GdCoGe3 in I4mm; r2SCAN meta-GGA; D(E) averaged from about 0.2 eV below to about 0.2 eV above EF 0.321 states/eV per atom; spin polarization near the Fermi level -2.25 %; VRH shear modulus G 55.35 GPa; aggregate Young's modulus Y (VRH) 141.7 GPa; second-order elastic constant C11 190.3 GPa; second-order elastic constant C12 65.94 GPa
LiAlO2 in Aem2; GGA-PBEsol; average volume per atom 10.2 Å3/atom [experimental value: LiAlO2 (P41212): volume 10.43 Å³/atom (345 K, diffraction)]
MgPd₄Zn₂Ga in #65, external pressure of 4 GPa; r2SCAN meta-GGA; computed energy band gap 0.00 eV
MnCu₂Ga in #123; GGA-PBEsol (remark: not the ground state; doubtful: it relaxed to a cell whose proportions differ from the given one's by over 8%); E_f -0.03 eV atom⁻¹
NiAs-type baria in #194; DD-r²SCANH; computed energy band gap 4.54 eV [experimental value: BaO (Fm-3m): band gap 4.2 eV (single crystal)]
WAs2 in Cmc21; RPA@r²SCAN; energy relative to the C2/m phase 51.57 meV per atom
Hf₆SnBi₂ in #189, ordered P6̄2m structure with 42% unlike-atom pairs; GGA-PBEsol; average volume per atom 22.3 Å3/atom
sinoite (disilicon dinitride oxide), +1.2% shear, axes [100] and [010]; GGA-PBEsol; electron effective mass 0.46 m_0
Ba₂Ag₄InSi₃ in #115; r2SCAN meta-GGA; B0 64 GPa
Fe₂CrCSn in #123; r2SCAN meta-GGA (remark: doubtful); B0 135 GPa
PuCu2Si2 in I4/mmm; DFT-LDA; net magnetic moment μ 0.00 μ_B/atom
TaPdNi2 in P4/mmm; MS1; D(E) averaged from about 0.2 eV below to about 0.2 eV above EF 1.049 states/eV per atom; mean carrier speed at the Fermi energy 2.325 10⁵ m/s
MgCdHg₂Se₄ in #99; GGA-PBEsol; E_f -0.46 eV atom⁻¹
C26H12Se8 in P-1; mBEEF; hole effective mass (harmonic mean over directions) 2.167 m_0
CdZn5Se4Te2 in P31m; DFT-LDA; hole effective mass (harmonic mean over directions) 0.213 m_0
Be4ZnSe5 in I-4m2; GFN1-xTB (tight binding); second-order elastic constant C44 61.32 GPa; Poisson's ratio (Voigt–Reuss–Hill average) 0.225; longitudinal acoustic velocity (polycrystalline average) 5.715 km s⁻¹; transverse acoustic velocity vT in polycrystalline form 3.405 km s⁻¹; Debye temperature from elastic constants 425.2 K
Mg₂ScBiO₆ in #146; mBJ; computed energy band gap 3.16 eV
Cd₂Hg₃S₂Te₃ in #44; r2SCAN meta-GGA; average volume per atom 25.6 Å3/atom
Pb₃Ge₃S₂Se₄ in #164; HSE12s; computed minimum direct band gap 0.348 eV
CaTi₂In₄ in #139; r²SCAN+rVV10; average volume per atom 21.8 Å3/atom
BaCaBiBr in #166, -4.5% strain along [11̄00], no Poisson relaxation; GGA-PBEsol; computed energy band gap 1.70 eV
Ca₂USb₂O₁₀ in #12; r2SCAN meta-GGA; E_f -2.41 eV atom⁻¹
Hg2MgZn3S6 in Pm; vdW-DF-C09; computed energy band gap 0.88 eV
In4Se3S2 in C2/m; PET-OMat-S (machine-learned potential); E_f -0.48 eV atom⁻¹